Q: What does rev-vdW-DF2 give for ordered W0.25Mo0.75SeTe [No. 187]?
A: The volume is 22.8 Å³/atom.

Q: What does rev-vdW-DF2 give for GaBN2 [No. 189]?
A: The volume is 11.5 Å³/atom.

Task: estimate the PBE result for ordered Cd0.5Zn0.5Te [No. 160] (-1% strain applied along the [11-20] axis).
Answer: mean strain normal to the load axis 0.295 %

Task: estimate the LAK result for CrGaF5 [No. 71].
Answer: largest local magnetic moment (spin contribution) 3.747 Bohr magnetons

Task: estimate the MACE-MPA-0 (machine-learned potential) result for H2TiTeO6 [No. 148] (remark: without LO-TO splitting).
Answer: highest-frequency Γ mode without LO–TO splitting 1255 1/cm

Q: What does PBE give for Ga6AlP7 [R3m] (+3% uniaxial strain along [11-20], other dimensions held)?
A: The mean nearest-neighbour distance is 2.394 Å, the shortest Al–neighbor distance in the first coordination shell is 2.391 Å and the longest Al bond length in the first coordination shell is 2.416 Å.

Q: What does PBE give for SrMnSi2 [No. 139]?
A: The heat of formation is -0.16 eV atom⁻¹.

Task: estimate the PBEsol result for IrPdNi2Si4 [No. 6].
Answer: crystal density 8.309 g/cm³, mean nearest-neighbour distance 2.339 Å, unit-cell edge length a 5.324 Å, b-axis length 3.390 Å, c 5.850 Å and lattice parameter β (conventional cell) 90.30 deg

Q: What does PBE give for WMn3O8 [No. 12]?
A: The crystal density is 6.318 g/cm³, the mean nearest-neighbour distance is 1.923 Å, the b-axis length is 5.764 Å and the W-site bond length averaged over the 6 nearest neighbours is 1.937 Å.

Q: What does LAK give for ZrCrN2 [P-6m2] (remark: doubtful: it includes the strain energy of another functional's geometry)?
A: The heat of formation is -0.64 eV atom⁻¹.

Task: estimate the MACE-MPA-0 (machine-learned potential) result for In2GaAs2Sb [No. 44] ((001) plane strained biaxially by -1.5%).
Answer: E_strain 2.315 meV per atom and ⟨σ∥⟩ (tension positive) -0.836 GPa

Q: What does WC give for Heusler Co2VSi (lattice fixed to that of Co2FeSi)?
A: The magnetic moment per atom is 0.67 μB/atom.

Task: estimate the HSE06 result for 2H-CuScO2 [P63/mmc].
Answer: calculated min. direct gap 3.765 eV
As measured, CuScO2 (3-layer polytype, R-3m) has an optical gap of 3.88 eV (powder, UV-vis absorption spectra).

Task: estimate the PET-MAD-S 1.6 (machine-learned potential) result for theta-Al2Cu (at p = 3 GPa).
Answer: volume 14.1 Å³/atom
As measured, Al2Cu (I4/mcm) at ambient pressure has a volume of 14.96 Å³/atom (diffraction).

Task: estimate the PBEsol result for ordered Sn0.2Si0.8C [No. 156] (+4.5% strain along [11-20], no Poisson relaxation).
Answer: lowest zone-center optical phonon frequency (negative if imaginary) 99.26 1/cm, average electronic part of the relative permittivity 7.855 and long-wavelength refractive index n∞ averaged over polarisation directions 2.803

Q: What does HSE06 give for potassium hexachlorostannate (K2SnCl6) [No. 225]?
A: The calculated min. direct gap is 3.633 eV.

Q: What does PET-OMat-S (machine-learned potential) give for W2Cr5N7 [No. 187]?
A: The C44 is 104.1 GPa, the ν (Hill average) is 0.251, the longitudinal sound speed in the polycrystalline material is 7.055 km s⁻¹, the speed of sound (shear waves, polycrystal) is 4.067 km s⁻¹ and the Debye temperature ΘD from the average sound velocity is 649.6 K.

Q: What does PBEsol give for Sr3Ga [Fm-3m]?
A: The bulk elastic modulus is 18 GPa.

Task: estimate the PBE+U result for BaFeO3 [No. 194].
Answer: magnetic moment per atom 0.77 μB/atom
Measurements on BaFeO3 (cubic perovskite, Pm-3m) find a saturation moment per atom of 0.7 μB (powder, in a saturating field, magnetisation).

Task: estimate the EAM (force field) result for Co [Fm-3m] (-1.2% biaxial strain in the (001) plane).
Answer: E_strain 2.738 meV per atom and ⟨σ∥⟩ (tension positive) -3.332 GPa

Q: What does PBE give for FePd3 [Pm-3m] (on the lattice of FeCo3)?
A: The lowest zone-center optical phonon frequency (negative if imaginary) is 220.5 1/cm.

Q: What does r²SCAN give for ordered Hf0.5Zr0.5SiO4 [No. 119] (+2.4% strain applied along the [100] axis)?
A: The me* is 2.42 m0.

Q: What does optB88-vdW give for MoSeTe [No. 187]?
A: The heat of formation is -0.39 eV atom⁻¹.

Task: estimate the r²SCAN result for ordered Hf0.6Zr0.4N [No. 166] (at p = 8 GPa).
Answer: volume 11.4 Å³/atom